crystal  space group  system  theory  result  measured
CuSc₂O  R3m  +3% biaxial strain in the (0001) plane  HSE06  near-Fermi-level density of states (DOS, window half-width ≈ 0.2 eV) 0.536 states/eV per atom; average band velocity magnitude at E_F 2.854 10⁵ m/s; total energy per atom referenced to zero strain 17.04 meV atom⁻¹; average in-plane stress (tensile positive) 5.745 GPa  -
NbNi₃  Pmmn  +2% uniaxial strain along [010]  r²SCAN  mean atomic volume 12.1 Å3/atom  unstrained NbNi3 (Pmmn): volume = 12.44 Å³/atom (diffraction)
ThCr2Si2-type BaRh2As2  I4/mmm  -  SevenNet-l3i5 (machine-learned potential)  softest optical mode frequency at q = 0 (negative if unstable) 63.36 cm⁻¹  -
Sc₂CF₂  P3̄m1  -  rVV10  softest optical mode frequency at q = 0 (negative if unstable) 178.6 cm⁻¹  -
Ge₂Si  Imma  -  HSE06  theoretical E_g^dir 1.544 eV  -
Au3Zn  P-6m2  -  optB88-vdW  near-Fermi-level density of states (DOS, window half-width ≈ 0.2 eV) 0.302 states/eV per atom; average band velocity magnitude at E_F 10.06 10⁵ m/s; Voigt–Reuss–Hill shear modulus 34.19 GPa; Young's modulus E in the Hill approximation 95.53 GPa; elastic stiffness coefficient c11 189.4 GPa; elastic stiffness coefficient c12 142.6 GPa  -
Cd₄Hg₂STe₅  P3m1  -  r2SCAN+D3(BJ)-ATM  theoretical band gap E_g 0.00 eV  -
CdTa3B8  P6/mmm  -  SevenNet-0 (machine-learned potential)  mean atomic volume 9.5 Å3/atom  -